NaHg₂GaS₄ in I-42m, #121 | DFT-PBEsol | mass per unit volume 5.302 g/cm³ | mean nearest-neighbor separation 2.412 angstrom | lattice constant a 6.088 angstrom | unit-cell edge length c 10.51 angstrom | mean bond length between the Na site and its 4 nearest neighbours 2.703 angstrom
P in Pa-3 | r2SCAN+rVV10 | atomic volume 34.7 A^3/atom; vs measured: P (Cmce): volume = 19.03 Å³/atom (293 K, diffraction)
CdWSe₄ in P2/c, #13, on the lattice of MgWSe4 | DFT (r2SCAN) | electronic density of states near the Fermi level (within about 0.4 eV) 0.265 states/eV per atom
lanthanum vanadite in Imma, #74 | PET-OMat-S (machine-learned potential) | atomic volume 12.6 A^3/atom; vs measured: LaVO3 (Pnma): volume = 12.08 Å³/atom (diffraction)
Li₂GaMnSe₄ in P2/m, #10, spins ferromagnetic | AM05 (remark: doubtful: it includes the strain energy of another functional's geometry) | formation energy -0.72 eV atom⁻¹
NiAs-type titanium monoselenide | BEEF-vdW | electronic density of states near the Fermi level (within about 0.2 eV) 0.653 states/eV per atom | mean Fermi velocity ⟨v_F⟩ 2.313 10⁵ m/s
Mo₃S₃Se₂Te in P3m1, #156 | rev-vdW-DF2 | lattice constant a 3.275 angstrom | unit-cell edge length c 19.19 angstrom | mass per unit volume 6.235 g/cm³ | mean nearest-neighbor separation 2.494 angstrom
LaBi in P4/mmm, at 1.5 GPa | DFT (LDA) (remark: doubtful) | mean Fermi velocity ⟨v_F⟩ 3.539 10⁵ m/s
Hg₂ZnTe₃ in P-3m1, #164 | hybrid DFT (HSE06) | atomic volume 26.6 A^3/atom
Au₂Al₃Zn in Pn-3m, #224 | HSE12s | atomic volume 18.3 A^3/atom
HfAuB4 in P6/mmm | DFT (r2SCAN) | atomic volume 10.5 A^3/atom
MnGeN2 in R-3m | MS2 (remark: not the ground state) | net magnetic moment μ 0.00 Bohr magnetons per atom